Calculated properties

zincblende indium nitride, at p = 15 GPa; GFN1-xTB (tight binding); volume 15 Å³ per atom [experimental value: InN (P63mc) at ambient pressure: volume 15.39 Å³/atom (diffraction)]
BeSnPAs (Cc); r²SCAN; energy of formation -0.3 eV per atom
ordered RbZn$_{0.5}$Hg$_{0.5}$F$_{3}$ (Fm$\bar{3}$m, No. 225); LDA; bulk modulus 82 GPa
Cu5 Pt3 (I$\bar{4}$m2, No. 119); BEEF-vdW; density of states within about 0.2 eV of the Fermi level 0.511 states/eV per atom
CsCl-type YSb (Pm-3m); PET-OMat-S (machine-learned potential); energy of formation -0.8 eV per atom [experimental value: YSb (NaCl type, Fm-3m): formation enthalpy -53 kcal/mol]
Fe3Pt4In (Pmmm); PET-OMat-S (machine-learned potential); shear modulus (Hill average) 65.00 GPa; Young's modulus (Hill average) 167.7 GPa; Poisson's ratio (Hill average) 0.290; longitudinal speed of sound in a polycrystal 3.870 km/s; transverse speed of sound in a polycrystal 2.106 km/s; elastic Debye temperature 283.3 K
Te6 W1 Zr2 (C2/m, No. 12); rev-vdW-DF2; volume 28 Å³ per atom
In1 Pt2 Y2 (P4/mbm, No. 127), +3% (001) biaxial strain, out-of-plane dimension fixed; r²SCAN+SOC (remark: doubtful); density of states within about 0.2 eV of the Fermi level 0.495 states/eV per atom
As4 Ba3 Bi1 (Immm, No. 71); HISS; volume 34 Å³ per atom
Cr$_{2}$N (dichromium nitride) (P4$_{2}$/mnm, No. 136); r²SCAN; volume 10 Å³ per atom [experimental value: Cr2N (P-31m): volume 9.97 Å³/atom (diffraction)]
Al4 C1 N2 Se1 (I$\bar{4}$2m, No. 121); HSE06; bulk modulus 151 GPa
Al1 Ti6 W5 (Immm, No. 71), uniaxial [100] strain of +3%, laterally clamped; r²SCAN; density of states within about 0.4 eV of the Fermi level 1.071 states/eV per atom; energy relative to the unstrained cell 10.57 meV/atom; uniaxial stress, positive in tension 7.482 GPa
orthorhombic SrCuO$_{2}$, uniaxial [010] strain of -2%; PBEsol; net moment 0.0 μB per atom
chalcopyrite-type zinc tin antimonide; HISS; calculated band gap 0.9 eV [experimental value: band gap 0.4 eV (chalcopyrite)]
SrVF6 (R-3m), spins ferromagnetic; LDA+U; net moment 0.1 μB per atom
TaPtGe (Pnma); optB88-vdW; calculated band gap 0.0 eV
Al4 C5 Zr2 (R$\bar{3}$m, No. 166), -0.75% (10$\bar{1}$0) biaxial strain; MACE-MPA-0 (machine-learned potential); volume 12 Å³ per atom [experimental value: unstrained Al4 C5 Zr2 (R3m): volume 11.86 Å³/atom (diffraction)]
As1 Ge1 Ru2 Sr1 (Cm, No. 8); PET-OMAD-S (machine-learned potential); volume 19 Å³ per atom
Ca2 Rh1 (I4/mmm, No. 139); PBEsol; energy of formation -0.3 eV per atom
Si1 Sr1 Zn1 (P$\bar{6}$m2, No. 187); r²SCAN; volume 24 Å³ per atom
Ag1 S4 Sn1 Ti1 (Imma, No. 74), uniaxial [001] strain of +2%; r²SCAN; calculated band gap 0.0 eV
delafossite CuAlO2 (R-3m); PBEsol (remark: doubtful); hole mass (harmonic mean over directions) 2.160 m_e [experimental value: hole mass 0.9 m_e (delafossite 3R, single crystal, in the basal plane, 300 K, ARPES)]
As1 Bi1 La2 (R$\bar{3}$m, No. 166); PBEsol; volume 32 Å³ per atom
C5 N4 (R3c, No. 161), at p = 3 GPa; HLE17 (remark: doubtful); mean electron mass 2.24 electron masses